DFT results

BST50 (Cm), O_i× defect, 30-atom supercell / hybrid DFT (HSE06) / computed maximum gap around the Fermi energy 3.504 eV / computed ε(lowest unoccupied) − ε(highest occupied) 3.504 eV; vs lab value: Ba0.5Sr0.5TiO3 (alloy, Pm-3m): optical gap = 3.96 eV (film)
rutile tin dioxide, H_i× defect, +3% biaxial strain in the (001) plane, 24-atom supercell / revPBE+D3(BJ) / computed maximum gap around the Fermi energy 1.110 eV / computed ε(lowest unoccupied) − ε(highest occupied) 0.000 eV; vs lab value: undoped SnO2 (tetragonal, P42/mnm): band gap = 3.6 eV
InTe, Pb substituting for In in a sheet, 25% Pb / DFT (LDA) / computed maximum gap around the Fermi energy 0.461 eV / computed ε(lowest unoccupied) − ε(highest occupied) 0.000 eV
HfZrO4 (I41/a) / r2SCAN+rVV10 / computed maximum gap around the Fermi energy 4.840 eV / computed ε(lowest unoccupied) − ε(highest occupied) 4.840 eV
HfSiC2 (Cm), Al substituting for Si (site 1 of 4), 1 in 12 / AM05 / computed maximum gap around the Fermi energy 0.699 eV / computed ε(lowest unoccupied) − ε(highest occupied) 0.000 eV
ordered Ge0.5Si0.5O2 (Cmmm), Al_Si defect, 1 of 4 replaced / DFT (LDA) / computed maximum gap around the Fermi energy 3.458 eV / computed ε(lowest unoccupied) − ε(highest occupied) 0.000 eV
CaHf2O5 (Cmcm), H_O defect (next to 2 Ca and 2 Hf), 1 of 20 replaced / HSE06@PBE / computed maximum gap around the Fermi energy 5.121 eV / computed ε(lowest unoccupied) − ε(highest occupied) 0.876 eV / net magnetic moment of the simulation cell (spin only) 1 Bohr magnetons / max. atomic spin moment ms 0.119 Bohr magnetons
ordered GeS0.5Se0.5 (Pmn2_1), Ge_i× defect, 32-atom supercell / HSE06@PBE / computed maximum gap around the Fermi energy 0.634 eV / computed ε(lowest unoccupied) − ε(highest occupied) 0.634 eV; vs lab value: undoped GeS0.5Se0.5 (alloy, Pnma): band gap = 1.38 eV (polarised absorption and photoreflectance)
TiWO5 (Pmc21) / optB88-vdW / computed maximum gap around the Fermi energy 2.355 eV / computed ε(lowest unoccupied) − ε(highest occupied) 2.355 eV
lithium metagermanate (Cmc2_1) / PW91 / computed maximum gap around the Fermi energy 3.838 eV / computed ε(lowest unoccupied) − ε(highest occupied) 3.838 eV; vs lab value: optical gap = 6.0 eV
Mg2Zn3S4Se (Cm), Se_S× defect (site 2 of 4), 30-atom supercell / PBE0@PBE / computed maximum gap around the Fermi energy 3.730 eV / computed ε(lowest unoccupied) − ε(highest occupied) 3.730 eV
open-framework silicon (Si24) (Cmcm), V_Si× defect (site 1 of 3), 36-atom supercell / SCC-DFTB (tight binding) (remark: doubtful: the moment doesn't fit the electron count, so bands are partly filled on this k-mesh) / computed maximum gap around the Fermi energy 0.723 eV / computed ε(lowest unoccupied) − ε(highest occupied) 0.000 eV; vs lab value: undoped Si (orthorhombic o-Si24 (CAS zeolite type), Cmcm): band gap = 1.3 eV (quasidirect, approximate)
ordered Al0.5In0.5N (R3m), V_In× defect, 28-atom supercell / hybrid DFT (HSE06) / computed maximum gap around the Fermi energy 1.258 eV / computed ε(lowest unoccupied) − ε(highest occupied) 1.258 eV / net magnetic moment of the simulation cell (spin only) 3 Bohr magnetons / max. atomic spin moment ms 0.611 Bohr magnetons; vs lab value: Al0.5In0.5N (alloy, wurtzite, P63mc): optical gap = 2.56 eV (film, sputtered on sapphire, degenerate n-type 10^20-10^21 cm-3, Burstein-Moss shifted)
W3MoSe7Te (Cm) / vdW-DF2 / computed maximum gap around the Fermi energy 0.931 eV / computed ε(lowest unoccupied) − ε(highest occupied) 0.931 eV
Li16Nb2N8O (R-3) / DFT (PBE) / computed maximum gap around the Fermi energy 3.459 eV / computed ε(lowest unoccupied) − ε(highest occupied) 3.459 eV
ordered Mg3Sb0.5As1.5 (Cm), V_Mg× defect (site 1 of 6), 30-atom supercell / hybrid DFT (HSE06) / computed maximum gap around the Fermi energy 1.201 eV / computed ε(lowest unoccupied) − ε(highest occupied) 0.000 eV / max. atomic spin moment ms 0.000 Bohr magnetons
cadmium telluride (I-4m2), +0.75% biaxial strain in the (001) plane / HSE06@PBE / computed maximum gap around the Fermi energy 1.454 eV / computed ε(lowest unoccupied) − ε(highest occupied) 1.454 eV; vs lab value: unstrained CdTe (zinc blende, F-43m): band gap = 1.5 eV
AgInAsCl (P3m1), Zn substituting for In, 25% Zn / LAK / computed maximum gap around the Fermi energy 0.922 eV / computed ε(lowest unoccupied) − ε(highest occupied) 0.000 eV
wurtzite zinc oxide, V_O× defect, 36-atom supercell / HSE06@PBE / computed maximum gap around the Fermi energy 2.536 eV / computed ε(lowest unoccupied) − ε(highest occupied) 2.536 eV; vs lab value: undoped ZnO (P63mc): band gap = 3.37 eV (300 K)
Ca2GeO4 (P21/c), neutral O vacancy (site 4 of 4), 28-atom cell / optB88-vdW / computed maximum gap around the Fermi energy 3.051 eV / computed ε(lowest unoccupied) − ε(highest occupied) 3.051 eV
3C-silicon carbide, Sb_Si defect, 1 of 16 replaced / hybrid DFT (HSE06) / computed maximum gap around the Fermi energy 2.095 eV / computed ε(lowest unoccupied) − ε(highest occupied) 0.000 eV; vs lab value: undoped SiC (3C, F-43m): band gap = 2.2 eV (bulk)
pyrochlore Y2Mn2O7, V_O× defect (next to 4 Y), 44-atom supercell / DFT (PBEsol) (remark: doubtful: the moment doesn't fit the electron count, so bands are partly filled on this k-mesh) / computed maximum gap around the Fermi energy 0.435 eV / computed ε(lowest unoccupied) − ε(highest occupied) 0.000 eV
ZnSe (P6422) / DFT (PBE) / computed maximum gap around the Fermi energy 0.526 eV / computed ε(lowest unoccupied) − ε(highest occupied) 0.526 eV; vs lab value: ZnSe (phase not stated): band gap = 2.8 eV (77 K)
MgZnGe2O6 (R3) / HSE06@PBE / computed maximum gap around the Fermi energy 4.882 eV / computed ε(lowest unoccupied) − ε(highest occupied) 4.882 eV
ordered MoSe1.5Te0.5 (P3m1), Sc_Mo defect (next to 3 Se and 3 Te), 1 of 8 replaced / DFT (LDA) / computed maximum gap around the Fermi energy 0.273 eV / computed ε(lowest unoccupied) − ε(highest occupied) 0.000 eV; vs lab value: MoSe1.5Te0.5 (alloy, P63/mmc): optical gap = 1.42 eV (1 layer, photoluminescence peak)
ZrTiO4 (Pmc21), N substituting for O (next to 1 Ti and 2 Zr), 1 in 16 / DFT (r2SCAN) / computed maximum gap around the Fermi energy 1.977 eV / computed ε(lowest unoccupied) − ε(highest occupied) 1.111 eV; vs lab value: undoped ZrTiO4 (alloy, Pbcn): band gap = 3.65 eV (diffuse reflectance at room temperature)
Ge2Si (Pmn2_1), Sn_Ge defect (next to 3 Ge and 1 Si), 1 of 16 replaced / PBE0@PBE (remark: doubtful: the k-points may have missed a band edge, or a crossing of bands) / computed maximum gap around the Fermi energy 1.651 eV / computed ε(lowest unoccupied) − ε(highest occupied) 1.651 eV
SnGeSi2O8 (C2) / PBE+D3(BJ) / computed maximum gap around the Fermi energy 3.332 eV / computed ε(lowest unoccupied) − ε(highest occupied) 3.332 eV
MgInAlO4 (R3m) / DFT (PBEsol) / computed maximum gap around the Fermi energy 2.566 eV / computed ε(lowest unoccupied) − ε(highest occupied) 2.566 eV
CuCrSnS4 (Imma) / PBEsol+U / computed maximum gap around the Fermi energy 0.472 eV / computed ε(lowest unoccupied) − ε(highest occupied) 0.472 eV; vs lab value: CuCrSnS4 (cubic, Fd-3m): band gap = 0.9 eV
NaSrAs (P-62m) / HSE06+D3(BJ) / computed maximum gap around the Fermi energy 1.741 eV / computed ε(lowest unoccupied) − ε(highest occupied) 1.741 eV
SnGeSi4N8 (Pm), N_Si× defect (site 4 of 4), 28-atom supercell / HSE06@PBE / computed maximum gap around the Fermi energy 1.588 eV / computed ε(lowest unoccupied) − ε(highest occupied) 1.588 eV / net magnetic moment of the simulation cell (spin only) 1 Bohr magnetons / max. atomic spin moment ms 0.196 Bohr magnetons